Calculated properties

LDA run on 1T-TaS2, 8 GPa (remark: without LO-TO splitting) finished: top zone-centre optical mode = 413 cm⁻¹ [experimental value: TaS2 (2H, P63/mmc) at ambient pressure: highest zone-centre phonon = 400 cm⁻¹ (Raman spectroscopy)]
MACE-MPA-0 (machine-learned potential) run on hexagonal SnSiO4 (P63, no. 173) (remark: without LO-TO splitting) finished: top zone-centre optical mode = 1062 cm⁻¹
PET-OMat-S (machine-learned potential) run on rhombohedral ZnHgSeTe (R3m, no. 160) (remark: without LO-TO splitting) finished: top zone-centre optical mode = 162 cm⁻¹
MACE-MPA-0 (machine-learned potential) run on hexagonal Hf4ZnPbC2 (P-6m2, no. 187) (remark: without LO-TO splitting) finished: top zone-centre optical mode = 439 cm⁻¹
PBE+D3(BJ) run on tetragonal Ca6SnGeO2 (P4/mmm, no. 123) (remark: without LO-TO splitting) finished: top zone-centre optical mode = 365 cm⁻¹
GGA-PBEsol run on SnGe3 (P3m1), +4.5% shear strain between [1-100] and [11-20] (remark: without LO-TO splitting) finished: top zone-centre optical mode = 271 cm⁻¹
GFN1-xTB (tight binding) run on trigonal SiGe (P3m1, no. 156) (remark: without LO-TO splitting) finished: top zone-centre optical mode = 433 cm⁻¹ [experimental value: Si0.5Ge0.5 (diamond-type random alloy, Fd-3m): highest zone-centre phonon = 490 cm⁻¹ (film, 300 K, Raman scattering)]
PBE+D3(BJ) run on wurtzite InSb (P63mc, no. 186) (remark: without LO-TO splitting) finished: top zone-centre optical mode = 181 cm⁻¹ [experimental value: InSb (zincblende, F-43m): highest zone-centre phonon = 179.6 cm⁻¹ (300 K, polarized micro-Raman)]
GGA-PBE run on rhombohedral InAlAsSb (R3m, no. 160), same cell size and shape as InGaAsSb (remark: without LO-TO splitting) finished: top zone-centre optical mode = 331 cm⁻¹
GGA-PBEsol run on Hg2SSe (R3m) (remark: without LO-TO splitting) finished: top zone-centre optical mode = 244 cm⁻¹
SevenNet-l3i5 (machine-learned potential) run on CoAgAl2 (P4/mmm) (remark: without LO-TO splitting) finished: top zone-centre optical mode = 342 cm⁻¹
PET-MAD-S 1.6+D3(BJ) (machine-learned potential) run on Ba2HfPbO6 (P4/mmm) (remark: without LO-TO splitting) finished: top zone-centre optical mode = 709 cm⁻¹
GGA-PBE run on WTe2, sheet (remark: without LO-TO splitting) finished: top zone-centre optical mode = 236 cm⁻¹
PET-MAD-S 1.6+D3(BJ) (machine-learned potential) run on hexagonal WSSe (P-6m2, no. 187), (0001) in-plane biaxial strain of -0.8% (remark: without LO-TO splitting) finished: top zone-centre optical mode = 423 cm⁻¹ [experimental value: WSSe (Janus 2H-type monolayer, P3m1): highest zone-centre phonon = 423 cm⁻¹ (monolayer, 10 K, Raman)]
MACE-MPA-0+D3(BJ) (machine-learned potential) run on bulk Janus 3R-MoSSe (remark: without LO-TO splitting) finished: top zone-centre optical mode = 432 cm⁻¹ [experimental value: MoSSe (Janus 2H-type monolayer, P3m1): highest zone-centre phonon = 444 cm⁻¹ (monolayer, 10 K, Raman)]
GGA-PBE run on tetragonal SnGeSe4 (I-4, no. 82), (001) in-plane biaxial strain of +0.75% (remark: without LO-TO splitting) finished: top zone-centre optical mode = 269 cm⁻¹